[PBEsol] orthorhombic lanthanum chromium oxide (LaCrO3) (#74) (remark: doubtful): electron effective mass m* = 0.85 m₀
[PBEsol] rhombohedral Sc8AsP3S4 (#166): lowest Γ-point phonon frequency excluding acoustic modes (imaginary reported as negative) = 125.9 cm-1
[AM05] TiNb2Ge (Cmcm): N(E) within ~0.2 eV of E_F = 0.767 states/eV per atom
[HSE06] Ti3Zr3VBi2 (P-62m), on the lattice of Hf3Zr3VBi2: N(E) within ~0.2 eV of E_F = 0.835 states/eV per atom
[HSE06] monoclinic Ir2SbAsS2 (#4), +2.25% shear, axes [100] and [010]: mean nearest-neighbour distance = 2.386 Å, shortest Ir nearest-neighbour distance = 2.383 Å, longest Ir–neighbour distance in the first coordination sphere = 2.557 Å
[MACE-MPA-0 (machine-learned potential)] hexagonal W-Ni compound W4Ni3 (#191) (remark: without LO-TO splitting): ω_max(Γ) = 290 cm-1
[HSE06] MgZn5Se2Te4 (P3m1), +2.25% uniaxial strain along [1-100]: V/N = 28.0 Å^3/atom
[SCAN] cubic La-Co-Zn compound LaCoZn3 (#221), under an applied pressure of 10 GPa: calculated E_g = 0.00 eV
[r2SCAN] full-Heusler MnCo2Si, +1.2% (001) biaxial strain: N(E) within ~0.2 eV of E_F = 0.284 states/eV per atom, avg. Fermi velocity v_F = 5.605 10⁵ m/s, spin polarisation in the vicinity of the Fermi level = 98.15 %, maximum local spin moment = 3.171 Bohr magnetons, strain energy per atom = 3.489 meV atom⁻¹, average in-plane stress (tensile positive) = 4.197 GPa [expt.: unstrained MnCo2Si (L21, Fm-3m): ordered moment 3.6 μB (for Mn)]
[HSE06] rhombohedral sodium chromium telluride (NaCrTe2) (#166) (remark: without LO-TO splitting): ω_max(Γ) = 252 cm-1
[SevenNet-l3i5 (machine-learned potential)] cubic Ti-Cu-Al compound TiCu2Al (#221): V/N = 13.9 Å^3/atom [expt.: TiCu2Al (Fm-3m): volume 13.66 Å³/atom (diffraction)]
[EAM (force field)] alpha-Co (#194): total-energy difference E − E_Pm-3n = -163.9 meV atom⁻¹
[PBEsol+DMFT] orthorhombic V-Fe-Rh-Pt compound VFeRhPt (#47), under an applied pressure of 3 GPa: highest long-lived on-site d-electron moment in the paramagnetic (PM) phase = 1.159 Bohr magnetons, maximum short-time (τ = 0) d-shell moment = 2.139 Bohr magnetons, quasiparticle mass enhancement = 2.026
[HSE06] orthorhombic magnesium silver bromide (Mg2AgBr5) (#63): calculated direct band gap = 3.766 eV
[LDA] tetragonal cadmium zirconium nitride (CdZrN2) (#141), +0.5% axial strain in the [001] direction: calculated E_g = 0.52 eV
[TASK] trigonal thallium indium bismuth hydride (TlInBiH) (#156): electron effective mass m* = 0.18 m₀